Computed values

At the rev-vdW-DF2 level, ferrite (elemental iron) shows a Debye temperature derived from elastic moduli of 501.1 K. Experiment gives Fe (Im-3m) a Debye temperature of 464 K (single crystal, from elastic constants, from literature single-crystal elastic constants).

At the MACE-MPA-0 (machine-learned potential) level, Cd2SeTe (space group P-4m2) shows a Debye temperature derived from elastic moduli of 159.6 K.

At the PBE level, ScGa2AlO6 (space group R3) shows a Debye temperature derived from elastic moduli of 648.0 K.

According to PBE, wurtzite aluminium arsenide has a Debye temperature derived from elastic moduli of 381.6 K. In experiments on AlAs (sphalerite, F-43m), the Debye temperature is 417 K.

At the PET-OMAD-S (machine-learned potential) level, gallium monophosphide (GaP) (space group P-6m2) shows a Debye temperature derived from elastic moduli of 274.3 K. As measured, GaP (sphalerite, F-43m) has a Debye temperature of 446 K.

According to PBE, Al5GaP6 (space group P31m) has a Debye temperature derived from elastic moduli of 507.8 K.

At the PET-OMAD-S (machine-learned potential) level, 2H-metallic silver (hcp (A3) input geometry) shows a Debye temperature derived from elastic moduli of 255.5 K. Experiment gives Ag (fcc, Fm-3m) a Debye temperature of 215 K.

According to PBE, WC-type molybdenum monophosphide has a Debye temperature derived from elastic moduli of 580.9 K. In the lab, it shows a Debye temperature of 573 K (hexagonal WC-type, single crystal, calorimetric, specific heat).

At the PBE+D4 level, wurtzite gallium monoarsenide (space group P63mc) shows a Debye temperature derived from elastic moduli of 329.6 K. Measurements on GaAs (F-43m) find a Debye temperature of 360 K (300 K).

At the PET-OMAD-S (machine-learned potential) level, indium(II) selenide (InSe) (space group Pnnm) (lattice parameters set to InS values) shows a Debye temperature derived from elastic moduli of 192.0 K. Experiment gives unstrained InSe (hexagonal) a Debye temperature of 190 K.

At the r2SCAN level, magnesium diboride (MgB2) (space group P6/mmm) (lattice parameters set to HoB2 values) shows a Debye temperature derived from elastic moduli of 792.2 K. In experiments on unstrained MgB2 (phase not stated), the Debye temperature is 1050 K (calorimetric, from fields 0-9 T, specific heat).

At the PBE level, melilite-type La2Si3N4O3 shows a Debye temperature derived from elastic moduli of 571.6 K.

At the SevenNet-l3i5+D3(BJ) (machine-learned potential) level, PbSrHf2O6 (space group Fm-3m) shows a Debye temperature derived from elastic moduli of 443.6 K.

At the optB88-vdW level, SnSi2Ge3 (space group Imm2) shows a Debye temperature derived from elastic moduli of 359.7 K.

According to PET-OMat-S (machine-learned potential), SnSi9 (space group Cm) has a Debye temperature derived from elastic moduli of 506.1 K.

According to GFN1-xTB (tight binding), In3P2As (space group Imm2) has a Debye temperature derived from elastic moduli of 232.5 K.